Simulation summary

Calculations on Tl2CoFeO6 (No. 146) with r2SCAN+U yield a calculated smallest valence-to-conduction band separation at the same k-point of 1.39 eV.
Experiment gives YSF (P63/mmc) a volume of 19.75 Å³/atom (diffraction). Calculations on YSF (Pnma) with DFT (r2SCAN) yield a V/N of 16.8 Å³ per atom.